First-principles data

r2SCAN meta-GGA predicts that Cu3Au-type Pt3Mn (at 6 GPa) has an atomic volume of 14.6 Å3/atom. Experiment gives Pt3Mn (Pm-3m) at ambient pressure a volume of 14.83 Å³/atom (diffraction).
vdW-DF-C09 gives pyrite TiO2 an atomic volume of 9.5 Å3/atom. When TiO2 (P42/mnm) is measured, the volume is 10.39 Å³/atom (300 K, diffraction).
DFT (PBE) predicts that MgB2C2 [Pnnm] has an atomic volume of 9.5 Å3/atom.
WC gives C9Si7 [Pm] an atomic volume of 10.2 Å3/atom.
PET-MAD-S 1.6 (machine-learned potential) predicts that delta3-MoN (-3% uniaxial strain along [1-100]) has an atomic volume of 9.9 Å3/atom. As measured, unstrained MoN (P63mc) has a volume of 10.01 Å³/atom (diffraction).
DFT (PBE) gives Ga3NAs2 [P3m1] (+1% uniaxial strain along [0001]) an atomic volume of 19.7 Å3/atom.
revPBE predicts that GeSb2Se2Te2 [I-4m2] has an atomic volume of 31.2 Å3/atom.
r2SCAN meta-GGA predicts that VCaAsO6 [Cm] (-0.5% biaxial strain in the (001) plane) has an atomic volume of 14.2 Å3/atom.
EAM (force field) gives Ni6PtFe [P4/mmm] (+0.5% biaxial strain in the (110) plane) an atomic volume of 11.3 Å3/atom.
DFT (PBEsol) gives ordered Ge0.1Si0.9 [Imm2] an atomic volume of 20.3 Å3/atom.
PET-MAD-S 1.6 (machine-learned potential) gives Sb3GaAs4 [P3m1] (at 2 GPa) an atomic volume of 27.9 Å3/atom.
DFT (PBEsol) predicts that Zr6FeTe2 [P-62m] has an atomic volume of 20.5 Å3/atom.
SevenNet-l3i5 (machine-learned potential) gives ordered In0.5Al0.5P0.5Sb0.5 [P-4m2] (-2% uniaxial strain along [100]) an atomic volume of 28.0 Å3/atom.
r2SCAN meta-GGA predicts that ordered In0.25Sc0.25Al0.5N [P3m1] (at 3 GPa) has an atomic volume of 12.4 Å3/atom.
SevenNet-l3i5+D3(BJ) (machine-learned potential) gives NiAs-type BaO an atomic volume of 21.0 Å3/atom.
DFT (PBEsol) gives Al2InYN4 [P2/m] an atomic volume of 10.8 Å3/atom.
DFT (PBE) gives RuNiSi [F-43m] an atomic volume of 14.0 Å3/atom.
GFN1-xTB (tight binding) gives Ru2O3 [C2/c] an atomic volume of 11.1 Å3/atom.
r2SCAN+D3(BJ) gives WSnS3Se [P3m1] (-1% biaxial strain in the (0001) plane) an atomic volume of 20.4 Å3/atom.
DFT (PBEsol) predicts that ordered Sn0.5Ge0.5Te [Cm] (+1.5% biaxial strain in the (001) plane) has an atomic volume of 28.8 Å3/atom.
PET-OMat-S+D3(BJ) (machine-learned potential) gives zinc blende AlP [F-43m] (+1.2% uniaxial strain along [110]) an atomic volume of 20.4 Å3/atom.
RPBE predicts that ordered Hf0.5Ti0.5O2 [I-4m2] (+3% uniaxial strain along [001]) has an atomic volume of 13.5 Å3/atom.
DFT (PBEsol) predicts that Cd2SSe [P4/mmm] has an atomic volume of 21.1 Å3/atom.
DFT (PBEsol) predicts that AgLi2SbBr6 [Fm-3m] has an atomic volume of 32.7 Å3/atom.